RbLiGeF6 [P312]; PBEsol+D3(BJ); calculated lowest direct bandgap 6.324 eV
Sr6N2BiP [Fm-3m]; WC; calculated lowest direct bandgap 0.418 eV
SrPbSn2O6 [I-42m]; r²SCANh; calculated lowest direct bandgap 3.550 eV; median energy of optical excitations 8.893 eV
LaCdPS [R-3m]; TPSS; calculated lowest direct bandgap 0.800 eV
PoBiBr [P3m1], +3% uniaxial strain along [11-20]; PBE0; calculated lowest direct bandgap 1.629 eV; median energy of optical excitations 4.123 eV
C16H11ClO [P1]; r²SCAN+rVV10; calculated lowest direct bandgap 2.341 eV
C14H14N4O6 [P-1], -2.4% uniaxial strain along [010]; r²SCAN+D3(BJ); calculated lowest direct bandgap 2.337 eV
rhombohedral BiFeO3, +3.6% shear strain between [0001] and [11-20]; DFT-HSE06; calculated lowest direct bandgap 3.582 eV; highest spin magnetic moment among all atomic sites 4.057 Bohr magnetons; energy difference ΔE with respect to the unstrained lattice 1.447 meV atom⁻¹; shear component of the stress tensor 0.994 GPa [experiment: BiFeO3 (R3c): ordered moment 3.9 μB (for Fe, give or take 0.2, including the spin that spreads onto neighbouring oxygen, at 5 K, by inelastic neutron scattering, on a single crystal)]
ScAg2BiS4 [P2/m]; DFT-HSE06; calculated lowest direct bandgap 2.225 eV; median energy of optical excitations 4.610 eV
GeSb2Te4, 2D slab, -2% uniaxial strain along a shortest lattice vector; DFT (LDA); calculated lowest direct bandgap 0.430 eV
K2AuCuTe2 [C2/m]; optB86b-vdW; calculated lowest direct bandgap 1.498 eV
C2H8N2 [P21/c], at 2 GPa; HSE06+D3; calculated lowest direct bandgap 6.039 eV
HfMnRhGe [F-43m]; revPBE0; calculated lowest direct bandgap 2.170 eV
moganite (SiO2) [C2/c], -3% uniaxial strain along [100]; DFT (LDA); calculated lowest direct bandgap 6.068 eV [experiment: unstrained SiO2 (P42/mnm): optical gap 8.75 eV (single crystal, 290 K, optical absorption threshold)]
C6H9N3S2 [P21]; r²SCAN+D3(BJ); calculated lowest direct bandgap 2.212 eV
ordered Ba0.5Sr0.5Zr0.5Ti0.5O3 [F-43m], +1.5% uniaxial strain along [001]; DFT-PBEsol; calculated lowest direct bandgap 2.342 eV